DFT results

hybrid DFT (HSE06) run on FrTlMnF5 (space group Pmmm) finished: average volume per atom = 22 Å³/atom
DFT-PBEsol run on AuAgCu4Y6 (space group I4/mmm, #139) finished: average volume per atom = 21 Å³/atom
rev-vdW-DF2 run on PtS2Cl6 (space group P-1, #2), at 2 GPa finished: average volume per atom = 22 Å³/atom
MACE-MPA-0 (machine-learned potential) run on CoB (space group I4_1/amd, #141), +0.5% biaxial strain in the (001) plane finished: average volume per atom = 8 Å³/atom [lab value: unstrained CoB (Pnma): volume = 7.86 Å³/atom (diffraction)]
TASK run on MgCd3Te4 (space group P-4m2), on the lattice of MgZn3Te4 finished: reciprocal of the direction-averaged inverse hole effective mass = 0.325 m_e
PET-OMat-S (machine-learned potential) run on AuFeZr2 (space group Pmc2_1, #26) finished: minimum optical phonon frequency ω_min at the Γ point (imaginary modes negative) = 77.36 cm⁻¹
MACE-MPA-0+D3(BJ) (machine-learned potential) run on C14H12N2S4 (space group P-1), at 4 GPa finished: average volume per atom = 10 Å³/atom
DFT-PBEsol run on wurtz-stannite Cu2MgSiSe4, +0.5% uniaxial strain along [010] finished: electron effective mass m* = 0.12 m_e